Simulation summary

| formula | symmetry | system | functional | remark | result | experimental value |
|---|---|---|---|---|---|---|
| ordered In$_{0.4}$Ga$_{0.6}$As$_{0.4}$Sb$_{0.6}$ | #8 | - | HSE06 | - | theoretical widest gap near the Fermi level 0.334 eV; theoretical gap between filled and empty levels 0.334 eV | - |
| Al$_2$SiO$_5$ | #58 | - | MS2 | - | theoretical widest gap near the Fermi level 5.423 eV; theoretical gap between filled and empty levels 5.423 eV | band gap = 9.2 eV (andalusite, 300 K, normal-incidence specular reflectance) |
| stannite Cu2CdGeSe4 | I-42m | Mg substituting for Cu, 1 in 8 | HSE06 | doubtful | theoretical widest gap near the Fermi level 0.715 eV | undoped Cu2CdGeSe4 (α, stannite type, I-42m): band gap = 1.2 eV |
| Cu2SnCl6 | R3 | - | LDA | - | theoretical widest gap near the Fermi level 2.035 eV; theoretical gap between filled and empty levels 0.742 eV | - |
| CaSnP$_2$O$_8$ | #12 | antimony on the tin site ($\mathrm{Sb_{Sn}}$), on 1 of 4 sublattice sites | r²SCAN+rVV10 | - | theoretical widest gap near the Fermi level 2.013 eV; theoretical gap between filled and empty levels 0.533 eV | - |
| AgAsO$_3$ | #148 | copper on the silver site ($\mathrm{Cu_{Ag}}$), on 1 of 8 sublattice sites | r²SCAN0 | doubtful | theoretical widest gap near the Fermi level 2.221 eV | - |
| Na$_2$BSO$_4$F$_3$ | #2 | nitrogen on the oxygen site ($\mathrm{N_{O}}$) (site 2 of 4), doped with 6.25% nitrogen | r²SCAN | - | theoretical widest gap near the Fermi level 4.144 eV; theoretical gap between filled and empty levels 1.870 eV | - |
| TiPtS4 | P-3m1 | neutral S-on-Pt antisite, 36-atom cell | HSE06+D3(BJ) | - | theoretical widest gap near the Fermi level 0.309 eV; theoretical gap between filled and empty levels 0.309 eV | - |
| tetragonal rutile tin dioxide | - | titanium on the tin site ($\mathrm{Ti_{Sn}}$), on 1 of 8 sublattice sites | r²SCAN | - | theoretical widest gap near the Fermi level 2.327 eV; theoretical gap between filled and empty levels 2.327 eV | SnO2 (P42/mnm): band gap = 3.6 eV (n-type) |
| cadmium silicon phosphide | #122 | boron on the silicon site ($\mathrm{B_{Si}}$), doped with 25% boron | r²SCAN | - | theoretical widest gap near the Fermi level 1.399 eV; theoretical gap between filled and empty levels 0.000 eV | undoped CdSiP2 (chalcopyrite, I-42d): band gap = 2.2 eV (298 K) |
| CuZnF$_5$ | #15 | - | WC | not the ground state; doubtful: the moment doesn't fit the electron count, so bands are partly filled on this k-mesh | theoretical widest gap near the Fermi level 3.869 eV; theoretical gap between filled and empty levels 0.000 eV | - |
| NaSe | P63/mmc | Sb substituting for Se, 1 in 16 | HSE06 | - | theoretical widest gap near the Fermi level 0.324 eV; theoretical gap between filled and empty levels 0.000 eV; net spin moment of the cell 1 μB; largest spin moment on one atom 0.440 μB | - |
| 3C-silicon carbide | - | sulfur on the carbon site ($\mathrm{S_{C}}$), on 1 of 27 sublattice sites | GFN1-xTB (tight binding) | - | theoretical widest gap near the Fermi level 1.847 eV; theoretical gap between filled and empty levels 0.018 eV | undoped SiC (β (cubic, diamond-type), F-43m): band gap = 2.2 eV |
| C$_2$BiO$_3$ | #12 | neutral oxygen-site vacancy ($\mathrm{V_{O}}$) (1-fold site), 36-atom host supercell | GW (G0W0 from r²SCAN) | - | theoretical widest gap near the Fermi level 3.266 eV; theoretical gap between filled and empty levels 3.266 eV | - |
| MgVO$_3$ | #63 | gold on the vanadium site ($\mathrm{Au_{V}}$), doped with 25% gold | RS-DDH | - | theoretical widest gap near the Fermi level 3.673 eV; theoretical gap between filled and empty levels 3.673 eV; net spin moment of the cell 2 μB; largest spin moment on one atom 0.997 μB | - |
| YZnPS | - | neutral zinc-site vacancy ($\mathrm{V_{Zn}}$) in a sheet, 32-atom host supercell | r²SCAN+D3(BJ) | - | theoretical widest gap near the Fermi level 1.296 eV; theoretical gap between filled and empty levels 0.000 eV | - |
| LaCO | #12 | - | r²SCAN | - | theoretical widest gap near the Fermi level 3.350 eV; theoretical gap between filled and empty levels 3.350 eV | - |
| K$_2$CuP | #63 | neutral copper self-interstitial ($\mathrm{Cu_{i}}$), 32-atom host supercell | r²SCAN | - | theoretical widest gap near the Fermi level 1.326 eV; theoretical gap between filled and empty levels 0.000 eV | - |
| SrCa$_8$Sb$_6$ | #148 | - | HSE06 | - | theoretical widest gap near the Fermi level 1.577 eV; theoretical gap between filled and empty levels 1.577 eV | - |
| ordered Cd$_{0.875}$Zn$_{0.125}$S$_{0.625}$Se$_{0.375}$ | #156 | - | mBEEF | - | theoretical widest gap near the Fermi level 1.396 eV; theoretical gap between filled and empty levels 1.396 eV | - |
| Cd$_6$SSe$_3$Te$_2$ | #8 | neutral fluorine interstitial defect ($\mathrm{F_{i}}$), 24-atom host supercell | r²SCAN+D4 | - | theoretical widest gap near the Fermi level 1.230 eV; theoretical gap between filled and empty levels 0.000 eV | - |
| copper zinc silicon selenide | #31 | arsenic on the copper site ($\mathrm{As_{Cu}}$), on 1 of 8 sublattice sites | GW (G0W0 from r²SCAN) | - | theoretical widest gap near the Fermi level 1.312 eV; theoretical gap between filled and empty levels 1.312 eV | undoped Cu2ZnSiSe4 (wurtz-stannite, Pmn21): band gap = 2.2 eV (300 K, indirect) |
| ordered Ga$_{0.5}$Al$_{0.5}$Te$_{0.5}$Se$_{0.5}$ | #156 | neutral lithium interstitial defect ($\mathrm{Li_{i}}$), 48-atom host supercell | optB88-vdW | - | theoretical widest gap near the Fermi level 0.524 eV; theoretical gap between filled and empty levels 0.000 eV | - |
| gallium(II) sulfide | #166 | aluminum on the gallium site ($\mathrm{Al_{Ga}}$), doped with 12.5% aluminum | v2-sregTM | - | theoretical widest gap near the Fermi level 1.879 eV; theoretical gap between filled and empty levels 1.879 eV | GaS (3-layer polytype, R-3m): band gap = 2.55 eV (film, room-temperature photoluminescence) |
| GeSi$_5$ | #187 | - | HSE06 | - | theoretical widest gap near the Fermi level 0.959 eV; theoretical gap between filled and empty levels 0.959 eV | - |
| Ga$_9$Al$_{17}$PbP$_{18}$As$_9$ | #44 | - | r²SCANh | - | theoretical widest gap near the Fermi level 0.976 eV; largest spin moment on one atom 0.127 μB | - |
| reidite (zirconium silicate) | - | platinum on the zirconium site ($\mathrm{Pt_{Zr}}$), on 1 of 4 sublattice sites | HSE06 | - | theoretical widest gap near the Fermi level 3.589 eV; theoretical gap between filled and empty levels 3.589 eV | undoped ZrSiO4 (I41/amd): band gap = 7.1 eV (estimate from synchrotron-excited luminescence spectra) |
| α-bismuth telluride | - | - | DD-r²SCANH | - | theoretical widest gap near the Fermi level 0.839 eV; theoretical gap between filled and empty levels 0.839 eV | band gap = 0.13 eV (rhombohedral tetradymite, earlier experiments) |
| O1-nickel dioxide | #164 | silicon on the nickel site ($\mathrm{Si_{Ni}}$), on 1 of 9 sublattice sites | HSE06+D3(BJ) | - | theoretical widest gap near the Fermi level 2.555 eV; theoretical gap between filled and empty levels 2.555 eV | - |
| ordered W$_{0.5}$Mo$_{0.5}$Se$_{0.5}$Te$_{1.5}$ | - | nanosheet | HISS+SOC | - | theoretical widest gap near the Fermi level 1.282 eV; theoretical gap between filled and empty levels 1.282 eV | - |
| magnesium pyrovanadate | #15 | - | GAM | - | theoretical widest gap near the Fermi level 3.039 eV; theoretical gap between filled and empty levels 3.039 eV | - |
| Cu2HgSnTe4 | I-42m | Ti substituting for Sn, 1 in 4 | HSE06 | - | theoretical widest gap near the Fermi level 0.733 eV; theoretical gap between filled and empty levels 0.733 eV | - |